TiNb2Ni2Ru (I4/mmm) by DFT (PBEsol) => enthalpy of formation -0.29 eV/atom
Mg3HfZrTiN6 (C2) by optPBE-vdW => hole effective mass (harmonic mean over directions) 0.469 m0, G_VRH 136.2 GPa, isotropic Young's modulus in the Voigt–Reuss–Hill (VRH) scheme 329.1 GPa, maximum zone-centre vibrational frequency of the computational cell 656.7 cm⁻¹, Poisson's ratio νH in the Hill approximation 0.208, isotropic aggregate VP 7.873 km/s
HfAl2Si (Cmcm) by DFT (r2SCAN) => DOS within ~0.2 eV of EF 0.252 states/eV per atom
AlAg2 (I4/mmm) by DFT (r2SCAN) => crystallographic density Dx 8.221 g/cm3, nearest-neighbor distance averaged over all atoms 2.725 Å, average distance from the Ag site to its 14 nearest neighbors 2.961 Å [experiment: AlAg2 (Mg type (hP2), P63/mmc): density 8.12 g/cm³]
pyrochlore Lu2V2O7 (Fd-3m), at 3 GPa by DFT (PBEsol) => DOS within ~0.4 eV of EF 0.477 states/eV per atom, spin polarisation near the Fermi level 97.61 %, largest atomic spin magnetic moment 0.859 Bohr magnetons [experiment: Lu2V2O7 (Fd-3m) at ambient pressure: ordered moment 0.95 μB (powder, for V, 5 K, SQUID saturation moment per V)]
Hf2CN (P4/nmm) by GAM => mean atomic volume 12.1 A^3/atom
B4N3P (Cm) by GFN1-xTB (tight binding) => lowest optical phonon frequency at Γ (imaginary shown as negative) 299.0 cm⁻¹
MgTaN2 (R-3m) by DFT (PBEsol) => mean atomic volume 10.3 A^3/atom
BeCd2Zn5Te8 (R3m) by MACE-MPA-0 (machine-learned potential) => lowest optical phonon frequency at Γ (imaginary shown as negative) 16.65 cm⁻¹
VW2NbC4 (Cmmm) by DFT (r2SCAN) => theoretical band gap 0.00 eV
NiAuSn (I4/mmm), +0.75% uniaxial strain parallel to [100] by SevenNet-0 (machine-learned potential) => lowest optical phonon frequency at Γ (imaginary shown as negative) 33.50 cm⁻¹
Ba2OsBiO6 (R-3), -0.75% uniaxial strain parallel to [1-100] by MACE-MPA-0 (machine-learned potential) (remark: not the ground state; doubtful: the cells may differ in a second way, such as a distortion that only some of them made, so their differences needn't come from the stated change; without LO-TO splitting) => top zone-centre optical mode 664 cm⁻¹
BaCaMo4O8 (Amm2) by DFT (r2SCAN) (remark: without LO-TO splitting) => top zone-centre optical mode 611 cm⁻¹
AgAlSe2 (P-4m2), -1.2% (001) biaxial strain by PBEsol on HSE06 bands with spin–orbit coupling => electron mobility (directional average, 300 K) 620.5 cm2/V·s, electron mobility (strain-plane average, 300 K) 615.0 cm2/V·s, cross-plane electron mobility (normal to the strained plane, 300 K) 631.5 cm2/V·s, one-third of the trace of the hole mobility tensor at room temperature 37.91 cm2/V·s, mean μp within the strained plane at room temperature 36.98 cm2/V·s, hole mobility μ⊥ at room temperature (perpendicular to the strain plane) 39.75 cm2/V·s
PdNiSi2 (Pmn21), at the lattice parameters of CoNiSi2 by rSCAN => DOS within ~0.2 eV of EF 0.253 states/eV per atom
1:2 ordered perovskite Ba3CaTa2O9, applied [1-100]–[11-20] shear of +4.5% by DSH => theoretical smallest valence-to-conduction band gap at the same k-point 6.263 eV